Q: What does r2SCAN+rVV10 give for lead zirconate (PbZrO3) [P4mm]?
A: The computed bandgap is 2.5 eV.

Task: estimate the DFT-PBEsol result for AgAuTe [Cmcm] (remark: without LO-TO splitting).
Answer: maximum zone-center phonon frequency (no LO-TO splitting) 189 1/cm

Task: estimate the DFT (LDA) result for VHfSSe3 [P3m1] (spins ferromagnetic).
Answer: magnetic moment per atom 0.2 μ_B/atom

Task: estimate the DFT-PBE result for La2MnPdSi2 [P21/c].
Answer: unit-cell edge length a 10.98 Å, lattice parameter b 5.929 Å, unit-cell parameter c 7.927 Å and conventional unit-cell parameter β 91.30 degrees

Task: estimate the SevenNet-l3i5 (machine-learned potential) result for MnCo4Ni3 [P-4m2] (+2% uniaxial strain along [001], other dimensions held).
Answer: E_strained − E_unstrained 3.356 meV/atom and uniaxial stress (+ tensile, − compressive) 4.845 GPa

Q: What does DFT-PBEsol give for Li2SrTaNbO7 [P4/nmm]?
A: The formation energy from the elements is -2.8 eV atom⁻¹.

Task: estimate the DFT-r2SCAN result for cadmium metagermanate ilmenite [R-3].
Answer: density 6.779 g/cm³, average nearest-neighbor distance 1.954 Å, unit-cell edge length a 5.125 Å, unit-cell parameter c 15.06 Å and mean distance d_avg of the 6 nearest atoms from the Cd site 2.341 Å
In experiments on CdGeO3 (R-3), a = 5.099, c = 14.932 Å (structure refinement). In experiments on CdGeO3 (diopside type, C2/c), the density is 5.7 g/cm³ (direct density measurement).

Q: What does DFT-PBEsol give for Pb2Ru2O5 [P4/mmm]?
A: The volume per atom is 13 Å³ per atom.

Q: What does DFT-PBEsol give for NiAl2 [I4/mmm] (+1% biaxial strain in the (001) plane, other dimensions held)?
A: The min. optical phonon freq. at Γ (imag. as negative) is 195.1 1/cm.

Q: What does DFT-PBE give for Mg5Al [P2/m]?
A: The density of states within about 0.4 eV of the Fermi energy is 0.390 states/eV per atom.

Q: What does DFT-PBEsol give for ε-iron monosilicide [P213] (remark: without LO-TO splitting)?
A: The maximum zone-center phonon frequency (no LO-TO splitting) is 482 1/cm.
As measured, it has a highest zone-centre phonon of 436 cm⁻¹ (cubic B20, Raman scattering).

Task: estimate the DFT-PBE result for LiOH [R3m] (-4.5% uniaxial strain along [0001]).
Answer: volume per atom 8 Å³ per atom
Experimentally, unstrained LiOH (P4/nmm) has a volume of 9.08 Å³/atom (diffraction).